Compound, Space group, Case, experiment, Functional, Remark, Result
anorpiment (As₂S₃), -, "Si dopant on an As site (site 1 of 4), 1 out of 16", -, rVV10, -, lattice constant a 5.920 Å; lattice constant b 8.722 Å; lattice constant c 10.18 Å; mean distance from the doped site to its 3 nearest neighbours 2.173 Å; change in volume per atom -0.336 %
A15 Ti₃Pd, -, -, a = 5.055 Å (A15), r2SCAN meta-GGA, -, lattice constant a 5.041 Å
hcp Hf, P6₃/mmc, -, "a = 3.19 Å (hexagonal), density = 13.1 g/cm³ (hcp, 293 K)", r2SCAN meta-GGA, -, lattice constant a 3.195 Å; lattice constant c 5.031 Å; density 13.33 g/cm³; mean distance to the nearest neighbour 3.119 Å; shortest distance between two atoms 3.119 Å
Cs₂PdSb₂, C2/c, "Au dopant on a Pd site, 1 out of 6", -, r2SCAN meta-GGA, -, lattice constant a 7.682 Å; lattice constant b 15.26 Å; lattice constant c 6.840 Å; mean distance from the doped site to its 4 nearest neighbours 2.757 Å; change in volume per atom 0.023 %
Hf3ZrS3Se5, P1, -, -, rev-vdW-DF2, -, lattice constant a 3.704 Å; lattice constant b 6.413 Å; lattice constant c 12.64 Å
YbIr2, Fd-3m, -, a = 7.477 Å (MgCu2 type (C15)), r2SCAN meta-GGA, doubtful: two programs disagree under PBEsol, lattice constant a 7.471 Å; mean distance to the nearest neighbour 2.793 Å; mean distance from Ir to its 6 nearest neighbours 2.642 Å
Ta₅Nb₄Pt, P4/mmm, -, -, r2SCAN meta-GGA, -, lattice constant a 3.310 Å; lattice constant c 16.17 Å; density 13.79 g/cm³; mean distance to the nearest neighbour 2.837 Å; shortest distance between two atoms 2.821 Å
LaH₆P₃O₁₂, P3, "As dopant on a P site, 1 out of 9", -, HSE06 hybrid DFT, -, lattice constant a 6.803 Å; lattice constant c 6.186 Å; mean distance from the doped site to its 4 nearest neighbours 1.685 Å; change in volume per atom 0.906 %
HfFe₂Al, P4/mmm, "Zr dopant on a Hf site, 12.5% Zr-doped", -, r2SCAN meta-GGA, "doubtful: the cells may be in different spin or electronic states, so their differences needn't come from the stated change", lattice constant a 4.230 Å; lattice constant c 3.054 Å; mean distance from the doped site to its 8 nearest neighbours 2.597 Å; change in volume per atom 1.805 %
Na₂AgCl₃, C2/m, -, -, r2SCAN meta-GGA, -, lattice constant a 6.822 Å; lattice constant b 11.77 Å; lattice constant c 3.957 Å
Sn3Ge2, Cm, "Si substituting for Ge (next to 4 Ge and 4 Sn), 25% Si", -, DFT (PBEsol), -, lattice constant a 10.93 Å; lattice constant b 5.242 Å; lattice constant c 8.437 Å; mean distance from the doped site to its 8 nearest neighbours 2.900 Å; change in volume per atom -1.254 %
HZn2BO4, P21, -, "a = 5.731, b = 4.952, c = 6.881 Å (single crystal, 293 K, single-crystal X-ray diffraction, on the paper's own axes)", HSE06 hybrid DFT, -, lattice constant a 5.780 Å; lattice constant b 4.939 Å; lattice constant c 7.137 Å; β of the conventional cell 100.6 °